DFT results

GGA-PBE run on rock-salt LiBr (space group Fm-3m) finished: atomic volume = 21 Å³/atom; vs experiment: volume = 20.81 Å³/atom (diffraction)
GGA-PBEsol run on FeTaO2Se2 (space group Cmmm) (remark: not the ground state) finished: atomic volume = 16 Å³/atom
GGA-PBEsol run on InCuO (space group C2/c) finished: atomic volume = 18 Å³/atom
PET-OMAD-S (machine-learned potential) run on HfNb2CN2 (space group P3m1) finished: atomic volume = 11 Å³/atom